Crystal & Symmetry & System & Functional & Remark & Cell volume per atom [Å³/atom] & experiment \\
\hline
InZr$_{2}$N MAX phase & - & (0001) plane strained biaxially by -0.8% & HISS & - & 17.0 & - \\
orthorhombic In$_{4}$B$_{3}$P$_{7}$ & Imm2 & - & PET-OMat-S (machine-learned potential) & - & 19.0 & - \\
monoclinic LiRbO$_{6}$ & C2/m & - & r²SCAN & - & 13.9 & - \\
rhombohedral ZnGaInO$_{4}$ & R3m & - & GGA-PBEsol & - & 11.7 & - \\
trigonal In$_{9}$AgNi$_{5}$ & P31m & (0001) plane strained biaxially by -1% & r²SCAN & - & 18.0 & - \\
tetragonal Rh$_{3}$Mn$_{2}$In & P4/mmm & - & LAK & - & 15.8 & - \\
trigonal Pt$_{3}$Ti$_{2}$S$_{3}$Se$_{7}$ & P3m1 & under an applied pressure of 1 GPa & r²SCAN+D3(BJ) & - & 20.3 & - \\
orthorhombic Zn$_{3}$HgS$_{4}$ & Amm2 & ordered, space group Imm2 & HSE & - & 21.4 & - \\
cubic AlTi$_{7}$N$_{2}$ & Fm$\bar{3}$m & - & BEEF-vdW & - & 14.3 & - \\
cubic Mn$_{23}$C$_{6}$ & Fm$\bar{3}$m & under an applied pressure of 6 GPa & r²SCAN & doubtful & 9.6 & Mn23C6 (Fm-3m) at ambient pressure: volume = 10.25 Å³/atom (298 K, diffraction) \\
orthorhombic Co$_{4}$Zr$_{3}$Ge$_{2}$Si$_{2}$ & Immm & - & GGA-PBEsol & - & 14.1 & - \\
scheelite-type VLuO$_{4}$ & I4$_{1}$/a & - & GGA-PBEsol & - & 11.2 & VLuO4 (I41/amd): volume = 12.80 Å³/atom (298 K, diffraction) \\